First-principles data

compound  symmetry  functional  result  experiment
Ru2FePb  Fm-3m  PBEsol  density 12.70 g/cm³; mean distance to the nearest neighbour 2.703 Å; lattice constant a 6.242 Å; mean distance from the Pb site to its 8 nearest neighbours 2.703 Å  -
TiCo6Sn3Si3  P3m1  PBE  density 7.723 g/cm³; mean distance to the nearest neighbour 2.466 Å; lattice constant a 5.124 Å; lattice constant c 7.962 Å; mean distance from the Sn site to its first shell of neighbours 2.590 Å  -
ordered Sc0.4In0.2Ga0.4N  Immm  r2SCAN  density 6.251 g/cm³; mean distance to the nearest neighbour 2.168 Å; lattice constant a 3.147 Å; lattice constant b 4.490 Å; lattice constant c 15.57 Å; mean distance from the Ga site to its 6 nearest neighbours 2.209 Å  -
GaB4P5  Cm  PBE  density 3.355 g/cm³; mean distance to the nearest neighbour 2.009 Å; lattice constant a 11.08 Å; lattice constant b 3.324 Å; lattice constant c 8.223 Å; β of the conventional cell 118.9 °  -
La2ScFeO6  P4/mmm  PBEsol  density 6.568 g/cm³; mean distance to the nearest neighbour 2.079 Å; lattice constant a 3.933 Å; lattice constant c 7.757 Å; mean distance from the Fe site to its 6 nearest neighbours 1.926 Å  -
Sn2ZnS3  P-3m1  r2SCAN  density 5.111 g/cm³; mean distance to the nearest neighbour 2.746 Å; lattice constant a 3.921 Å; lattice constant c 9.735 Å; mean distance from the S site to its 6 nearest neighbours 2.790 Å  -
TaRhRu2  P4/mmm  PBEsol  density 14.13 g/cm³; mean distance to the nearest neighbour 2.714 Å; lattice constant a 3.839 Å; lattice constant c 3.877 Å; mean distance from the Ru site to its 12 nearest neighbours 2.723 Å  -
WSSe  P-3m1  rev-vdW-DF2  density 8.353 g/cm³; mean distance to the nearest neighbour 2.462 Å; lattice constant a 3.239 Å; lattice constant c 12.90 Å; mean distance from the W site to its 6 nearest neighbours 2.482 Å  -
Ba  Im-3m  PBEsol  density 3.885 g/cm³; mean distance to the nearest neighbour 4.240 Å; lattice constant a 4.896 Å; mean distance from the Ba site to its 8 nearest neighbours 4.240 Å  density = 3.59 g/cm³, a = 5.019 Å (bcc, 293 K)
cubic perovskite SrNbO3  Pm-3m  PBE  density 5.660 g/cm³; mean distance to the nearest neighbour 2.200 Å; lattice constant a 4.063 Å; mean distance from the Nb site to its 6 nearest neighbours 2.031 Å  a = 4.02 Å (cubic perovskite)
Y3InO  Pm-3m  PBEsol  density 6.283 g/cm³; mean distance to the nearest neighbour 2.555 Å; lattice constant a 4.719 Å; mean distance from the Y site to its 2 nearest neighbours 2.359 Å  -
V2HfCN2  I4/mmm  PBEsol  density 9.064 g/cm³; mean distance to the nearest neighbour 2.047 Å; lattice constant a 3.059 Å; lattice constant c 12.54 Å; mean distance from the V site to its 6 nearest neighbours 2.126 Å  -
ZrHfSiGe  Pmm2  LDA  density 8.779 g/cm³; mean distance to the nearest neighbour 2.693 Å; lattice constant a 3.866 Å; lattice constant b 7.476 Å; lattice constant c 4.849 Å; mean distance from the Hf site to its 10 nearest neighbours 2.891 Å  -
bcc Na  -  PBE  density 1.030 g/cm³; mean distance to the nearest neighbour 3.638 Å; lattice constant a 4.201 Å; mean distance from the Na site to its 8 nearest neighbours 3.638 Å  density = 0.97 g/cm³ (β, bcc, 293 K), a = 4.25 Å
Cs2Te  P63/mmc  PBE  density 4.311 g/cm³; mean distance to the nearest neighbour 3.886 Å; lattice constant a 6.423 Å; lattice constant c 8.481 Å; mean distance from the Te site to its 3 nearest neighbours 3.709 Å  Cs2Te (Pnma): density = 4.3 g/cm³ (pycnometric)
TiMoAl2  P3m1  PBE  density 5.055 g/cm³; mean distance to the nearest neighbour 2.776 Å; lattice constant a 2.878 Å; lattice constant c 27.16 Å; mean distance from the Mo site to its 12 nearest neighbours 2.834 Å  -